{"compound": "Mn5ZnGa2", "space_group": "I4/mmm", "method": "r²SCAN", "remark": "doubtful", "volume [Å³ per atom]": 14}
{"compound": "W4MnCr7Ge2Si2", "space_group": "Fmm2", "method": "PBEsol", "volume [Å³ per atom]": 13}
{"compound": "CdHgGeTe4", "space_group": "C2", "method": "PET-MAD-S 1.6 (machine-learned potential)", "volume [Å³ per atom]": 35}
{"compound": "Ir2NiCu2Al5", "space_group": "Amm2", "method": "r²SCAN", "volume [Å³ per atom]": 13}
{"compound": "Cd3ZnSTe3", "space_group": "Amm2", "method": "B3PW91", "volume [Å³ per atom]": 31}
{"compound": "In4AlP4Sb", "space_group": "Cm", "method": "PBEsol", "volume [Å³ per atom]": 26}
{"compound": "3R-AgInO2", "method": "PBEsol", "volume [Å³ per atom]": 15, "experiment": "volume 14.63 Å³/atom (diffraction)"}
{"compound": "Zn2SiF8", "space_group": "C2/m", "method": "PET-MAD-S 1.6 (machine-learned potential)", "volume [Å³ per atom]": 11}
{"compound": "SrGa2O4", "space_group": "Fd-3m", "method": "r2SCAN+D3(BJ)-ATM", "volume [Å³ per atom]": 12, "experiment": "SrGa2O4 (P21/c): volume 14.42 Å³/atom (diffraction)"}
{"compound": "BaCu4As2", "space_group": "R-3m", "method": "PET-OMAD-S (machine-learned potential)", "volume [Å³ per atom]": 17, "experiment": "volume 18.09 Å³/atom (diffraction)"}
{"compound": "ZnIn2GeN4", "space_group": "I-42m", "method": "PET-OMAD-S (machine-learned potential)", "volume [Å³ per atom]": 13}
{"compound": "Be3ZnTeS3", "space_group": "R3m", "method": "HSE06", "volume [Å³ per atom]": 18}